Crystal, Symmetry, System, Functional, Remark, Result, measured
orthorhombic GaN3ScY, Imm2, -, DFT-LDA, -, CBM effective mass 0.34 m₀, -
tetragonal AuHf2, I4/mmm, +1.5% (001) biaxial strain, DFT (PBEsol), -, mean atomic volume 20.0 Å^3/atom, unstrained AuHf2 (I4/mmm): volume = 20.19 Å³/atom (diffraction)
monoclinic Hf2NbO8Ti, Cm, -, PW91, -, maximum local spin moment 0.446 μ_B, -
rhombohedral Bi2Ge2STe4, R3m, -, rev-vdW-DF2, -, harmonic mean of the directional hole effective masses 0.847 m₀, -
WSeTe, -, "sheet, +1.2% biaxial strain in its plane", rev-vdW-DF2, -, lowest zone-center optical phonon frequency (negative if imaginary) 134.6 cm⁻¹, -
PtP2, Pa-3, on the lattice of PtAs2, r2SCAN meta-GGA, -, bulk elastic modulus 83 GPa, -
rocksalt BrNa, Fm-3m, -, DFT (PBE), -, static dielectric constant ε_0 7.2, "static permittivity = 6.44 (298 K, at 1.6 kHz)"
hexagonal SSeTi, P6_3mc, -, optB88-vdW, doubtful, average DOS within approximately ±0.2 eV of the Fermi level 0.211 states/eV per atom, -
Ga2PSb, R3m, -3% biaxial strain in the (0001) plane, PET-MAD-S 1.6 (machine-learned potential), -, strain-induced change in total energy 18.62 meV/atom; average in-plane stress (tensile positive) -4.283 GPa, -
monoclinic Pb4SSe2Te, Pm, -, rev-vdW-DF2, -, formation energy from the elements -0.52 eV per atom, -
L21 CuNi2Sn, -, -, DFT (PBE), -, crystallographic density D_x 9.253 g/cc; average nearest-neighbor distance ⟨d_NN⟩ 2.594 Å; cell length a 5.992 Å; average distance from the Cu site to its 8 nearest neighbors 2.594 Å, a = 5.934 Å (D0_3)
MgZn3O4, Cm, +1% uniaxial strain along [001], DFT (PBE), -, calculated E_g (direct) 1.401 eV, "Mg0.25Zn0.75O (alloy, wurtzite, P63mc): band gap = 3.8 eV (film, 300 K, optical absorption)"
MoP, P-6m2, -2.25% biaxial strain in the (0001) plane, DFT (PBE), -, (0001) out-of-plane strain 1.465 %, -
trigonal Ge3N4, P31c, +3% (11-20) biaxial strain, DFT (PBEsol), -, (11-20) out-of-plane strain -2.153 %, -
Nb3ZrC2, Cm, -, r2SCAN meta-GGA, -, calculated band-gap energy 0.00 eV, -
tetragonal LuNi2Si2, I4/mmm, -, r2SCAN meta-GGA, -, crystallographic density D_x 8.102 g/cc; average nearest-neighbor distance ⟨d_NN⟩ 2.417 Å; cell length a 3.893 Å; length of lattice vector c 9.426 Å; average distance from the Ni site to its 4 nearest neighbors 2.272 Å, -